SrMnPb2 (space group P4/nmm); PBEsol; magnetic moment: 0.00 μB/atom
tetragonal hafnium oxide; PET-OMAD-S (machine-learned potential) (remark: without LO-TO splitting); highest zone-center phonon: 655 cm-1 [lab value: HfO2 (P21/c): highest zone-centre phonon = 773 cm⁻¹ (Raman scattering)]
Sc3GaSi (space group Pm-3m); PBE; longitudinal speed of sound in a polycrystal: 5.954 km/s; transverse speed of sound in a polycrystal: 3.533 km/s; elastic Debye temperature: 401.1 K
ordered Hf0.5Ti0.5IrSi2 (space group Pm), -2% biaxial strain in the (001) plane; PBEsol; density of states within about 0.2 eV of the Fermi level: 0.557 states/eV per atom; energy relative to the unstrained cell: 10.04 meV/atom; mean in-plane stress, positive in tension: -5.597 GPa
InAl2Sb3 (space group P3m1), at 1.5 GPa; PBEsol (remark: doubtful); electron effective mass: 0.07 m_e
La3FeAl2O9 (space group P4/mmm), -3% uniaxial strain along [001]; CHGNet 0.3.0 (machine-learned potential); energy relative to the unstrained cell: 6.755 meV/atom; uniaxial stress, positive in tension: -6.490 GPa
InGa2As3 (space group C2221); GFN1-xTB (tight binding); volume: 24.2 Å³/atom
SrSnGe2 (space group P4/mmm), at 0.5 GPa; PET-OMAD-S (machine-learned potential); volume: 23.1 Å³/atom